Simulation summary

BaCaTi$_{2}$O$_{6}$ (Fm$\bar{3}$m), biaxially strained by +1.5% in the (111) plane by vdW-DF-cx => calculated energy gap 1.69 eV
δ-NbN, at 2.5 GPa by PBE => calculated energy gap 0.00 eV [lab value: NbN (Fm-3m) at ambient pressure: band gap = 0 eV (a metal, no gap)]
Ca$_{5}$ZnO$_{6}$ (P2/m) by HSE06@PBE => calculated energy gap 4.97 eV
CuPt-ordered InGaP$_{2}$ (R3m), +1.5% [0001] uniaxial strain by GLLB-SC => calculated energy gap 1.41 eV [lab value: unstrained InGaP2 (R3m): band gap = 1.8 eV (spontaneously ordered sample, approximate value)]
Al$_{4}$PAsSb$_{2}$ (Cm), +2% (100) biaxial strain, out-of-plane dimension fixed by HSE06@PBE => calculated energy gap 0.92 eV
TiPtS$_{2}$Se$_{2}$ (P$\bar{3}$m1) by PBE => calculated energy gap 0.00 eV
Ge$_{3}$Br$_{2}$I$_{4}$ (P$\bar{3}$m1), biaxially strained by +1% in the (0001) plane by rev-vdW-DF2 => calculated energy gap 1.19 eV
Hf$_{3}$CN$_{2}$ (P2$_{1}$/m) by BLYP => calculated energy gap 0.00 eV
Hf$_{5}$S$_{2}$Se$_{8}$ (P3m1) by WC => calculated energy gap 0.18 eV [lab value: HfS0.4Se1.6 (alloy, CdI2-type layered hexagonal, P-3m1): band gap = 1.35 eV (300 K, optical absorption)]
cubic double perovskite ScPb$_{2}$TaO$_{6}$ by r2SCAN => calculated energy gap 3.06 eV
MgBrI (P3m1), +1.6% uniaxial deformation along [11$\bar{2}$0], cell otherwise fixed by GW (G0W0 from PBE) => calculated energy gap 4.84 eV
Al$_{5}$P$_{3}$AsSb (R3m) by PBEsol (remark: doubtful: it relaxed to a cell whose proportions differ from the given one's by over 8%) => calculated energy gap 0.00 eV